{"compound": "MgSe3Zn2", "space_group": "P-3m1", "method": "MACE-MPA-0 (machine-learned potential)", "remark": "without LO-TO splitting", "highest-frequency Γ mode without LO–TO splitting [cm^-1]": 316}
{"compound": "Co2Y3Zn", "space_group": "P4/mmm", "method": "HSE06 hybrid DFT", "density of states N(E) averaged over approximately EF ± 0.2 eV [states/eV per atom]": 0.483, "spin polarisation of the electronic states near the Fermi level [%]": 16.11, "maximum atom-resolved spin moment [Bohr magnetons]": 1.676}
{"compound": "ordered TlGaS1.5Se0.5", "space_group": "R3m", "method": "rev-vdW-DF2", "heat of formation [eV per atom]": -0.38}
{"compound": "Cu2LuMg", "space_group": "P4/mmm", "method": "MACE-MPA-0 (machine-learned potential)", "lowest zone-center optical phonon frequency (negative if imaginary) [cm^-1]": 97.70}
{"compound": "C4H10Br2CuN10", "space_group": "P-1", "system": "at 8 GPa", "method": "r²SCAN+rVV10", "total magnetic moment per atom [Bohr magnetons per atom]": 0.04}
{"compound": "Cu15Ir", "space_group": "P-6m2", "method": "HSE06 hybrid DFT", "density of states N(E) averaged over approximately EF ± 0.4 eV [states/eV per atom]": 0.301}
{"compound": "CoGe3Hf2Pd3", "space_group": "Amm2", "system": "in the Ti2CoPd3Ge3 lattice", "method": "HSE06 hybrid DFT", "total magnetic moment per atom [Bohr magnetons per atom]": 0.24}
{"compound": "MoO8SiY2", "space_group": "I-4", "method": "RS-DDH", "calculated minimum direct band gap [eV]": 4.468}
{"compound": "CoCuSb", "space_group": "F-43m", "method": "RPA@PBEsol", "remark": "doubtful: it includes the strain energy of another functional's geometry", "heat of formation [eV per atom]": 0.26}
{"compound": "CoNi", "space_group": "Pm-3m", "method": "optB86b-vdW", "heat of formation [eV per atom]": 0.16}
{"compound": "Nb8Ni3Pt", "space_group": "C2/m", "method": "HSE06 hybrid DFT", "heat of formation [eV per atom]": -0.18}
{"compound": "CsSnF3", "space_group": "R3c", "system": "on the lattice of CsPbF3", "method": "r2SCAN meta-GGA", "directionally averaged hole effective mass (harmonic mean) [mₑ]": 1.066}
{"compound": "C2CoLa", "space_group": "P4/nmm", "method": "DFT (PBEsol)", "average volume per atom [Å³/atom]": 12.6}
{"compound": "Fe6Al2SnPb3", "space_group": "Imm2", "system": "at 9 GPa", "method": "HSE06 hybrid DFT", "calculated electronic band gap [eV]": 0.00}
{"compound": "H8Ni3O12P2", "space_group": "P21/c", "method": "r²SCAN+rVV10", "remark": "doubtful", "directionally averaged hole effective mass (harmonic mean) [mₑ]": 6.769}
{"compound": "ilmenite-type calcium stannate", "system": "shear strain of +1.5% between the [0001] and [1-100] directions", "method": "DFT (PBEsol)", "calculated minimum direct band gap [eV]": 3.329}
{"compound": "germanium tetrabromide", "space_group": "I-42m", "system": "pressure: 6 GPa", "experiment": "GeBr4 (P21/c) at ambient pressure: volume 34.68 Å³/atom (93 K, diffraction)", "method": "r²SCAN+D3(BJ)-ATM", "average volume per atom [Å³/atom]": 25.7}
{"compound": "dibarium trisilicate", "space_group": "P21", "system": "biaxially strained by -0.75% in the (001) plane", "experiment": "unstrained Ba2Si3O8 (P21/c): static permittivity 8.2 (polycrystal, 98.6% dense, Hakki-Coleman resonator)", "method": "DFT (PBEsol)", "static dielectric constant": 8.9}
{"compound": "Ruddlesden-Popper Ba2ZrO4", "space_group": "I4/mmm", "system": "+3% uniaxial strain along [001]", "method": "HSE06+BSE", "optical reflectivity at a wavelength of 589 nm [%]": 13.59, "refractive index at 589 nm": 2.168}
{"compound": "Co4Ni3Pt", "space_group": "Pmm2", "system": "+2% (010) biaxial strain, out-of-plane dimension fixed", "method": "DFT (PBEsol)", "⟨dNN⟩ [angstrom]": 2.460, "smallest first-neighbour distance of platinum [angstrom]": 2.575, "d_max from Pt to its first coordination shell [angstrom]": 2.642}
{"compound": "LiNbO3-type MnO3Ti", "experiment": "ordered moment 3.9 μB (for Mn, at 2 K, by neutron diffraction)", "method": "DFT-LDA", "maximum atom-resolved spin moment [Bohr magnetons]": 4.560}
{"compound": "MoTa6W5", "space_group": "Immm", "method": "optB86b-vdW", "density of states N(E) averaged over approximately EF ± 0.4 eV [states/eV per atom]": 0.756}
{"compound": "ordered RhI2.5Br0.5", "space_group": "Cm", "method": "PBEsol+DMFT", "maximum dynamically screened moment of a d shell in the paramagnetic state [Bohr magnetons]": 0.000, "largest instantaneous d-electron local moment [Bohr magnetons]": 1.133}
{"compound": "Cd4Cu2OS5", "space_group": "C2/m", "system": "pressure: 5 GPa", "method": "HSE06 hybrid DFT", "density of states N(E) averaged over approximately EF ± 0.4 eV [states/eV per atom]": 0.114}
{"compound": "CuFePd6", "space_group": "P4/mmm", "method": "PET-OMat-S (machine-learned potential)", "G_VRH [GPa]": 53.80, "Young's modulus E in the Hill approximation [GPa]": 143.7, "elastic constant C11 [GPa]": 184.4, "elastic constant C12 [GPa]": 126.0, "elastic constant C13 [GPa]": 127.5, "elastic constant C33 [GPa]": 180.8}
{"compound": "α-carbon tetrafluoride", "system": "pressure: 6 GPa", "experiment": "CF4 (C2/c) at ambient pressure: volume 13.28 Å³/atom (diffraction)", "method": "rVV10", "average volume per atom [Å³/atom]": 9.8}
{"compound": "kesterite Cu2ZnSnSe4", "space_group": "I-4", "system": "-3% uniaxial strain along [100], other dimensions held", "method": "vdW-DF2", "strain energy Es [meV per atom]": 4.713, "uniaxial stress (tension positive) [GPa]": -1.885}
{"compound": "AlGa", "space_group": "R-3m", "method": "r2SCAN meta-GGA", "average volume per atom [Å³/atom]": 16.6}
{"compound": "carbon diselenide", "space_group": "Pnma", "method": "r²SCAN+D3(BJ)", "directionally averaged hole effective mass (harmonic mean) [mₑ]": 1.147}
{"compound": "Ni2P2U", "space_group": "I4/mmm", "system": "+1.5% uniaxial deformation along [110]", "method": "HSE06 hybrid DFT", "density of states N(E) averaged over approximately EF ± 0.2 eV [states/eV per atom]": 0.295, "spin polarisation of the electronic states near the Fermi level [%]": 20.53, "maximum atom-resolved spin moment [Bohr magnetons]": 2.034}
{"compound": "As5Ga", "space_group": "Cc", "system": "pressure: 8 GPa", "method": "LDA+SOC", "density of states N(E) averaged over approximately EF ± 0.4 eV [states/eV per atom]": 0.341}
{"compound": "Co7Pb", "space_group": "I4/mmm", "method": "DFT-LDA", "remark": "doubtful: it includes the strain energy of another functional's geometry", "heat of formation [eV per atom]": 0.28}